Simulation summary

Q: What does DFT (LDA) give for Ir<sub>4</sub>CoCu<sub>4</sub>Al<sub>7</sub> (Cmm2) ((100) in-plane biaxial strain of -1.5%)?
A: The N(E) within ~0.4 eV of E<sub>F</sub> is 0.442 states/eV per atom, the spin polarisation of the electronic states near the Fermi level is -35.45 %, the largest local magnetic moment (spin contribution) is 1.348 μ_B, the total energy per atom referenced to zero strain is 6.843 meV atom⁻¹ and the average in-plane stress (tensile positive) is -5.678 GPa.

Q: What does PBE+U give for CdMnC2O6 (R-3)?
A: The unit-cell parameter a is 4.926 Å and the unit cell dimension c is 16.24 Å.

Q: What does PW91 give for Cd<sub>2</sub>AsH (P4/mmm)?
A: The atomic volume is 18.9 Å3/atom.

Q: What does DFT-PBE give for 24R-SiC (R3m) (uniaxial strain ε = +0.75% along [11-20])?
A: The harmonic mean of the directional hole effective masses is 0.630 mₑ, the total energy per atom referenced to zero strain is 0.776 meV atom⁻¹ and the uniaxial stress (+ tensile, − compressive) is 3.359 GPa.
Experiment gives unstrained SiC (α, hexagonal, P63mc) a hole mass of 1 m_e.

Q: What does DFT-PBEsol give for rhodochrosite (MnCO3) (R-3c) (remark: not the ground state)?
A: The atomic volume is 10.1 Å3/atom.
As measured, MnCO3 (R-3c) has a volume of 10.29 Å³/atom (295 K, diffraction).

Q: What does DFT-PBE give for FeMoAs<sub>2</sub> (Pmn2<sub>1</sub>)?
A: The magnetization M is 0.51 μ_B/atom.

Q: What does DFT-PBEsol give for GeSiO<sub>4</sub> (P2)?
A: The average Ge-site bond length (first coordination sphere) is 1.941 Å.

Task: estimate the PBE+D3(BJ) result for PtS<sub>2</sub> (P-3m1).
Answer: D<sub>calc</sub> 8.315 g/cm^3, mean distance to the closest neighbouring atom 2.392 Å, unit-cell parameter a 3.579 Å, unit cell dimension c 4.666 Å and mean distance d<sub>avg</sub> of the 3 nearest atoms from the S site 2.392 Å
Measurements on it find a density of 7.85 g/cm³ (hexagonal, 298 K) and a = 3.54, c = 5.02 Å (CdI2 type (C6)).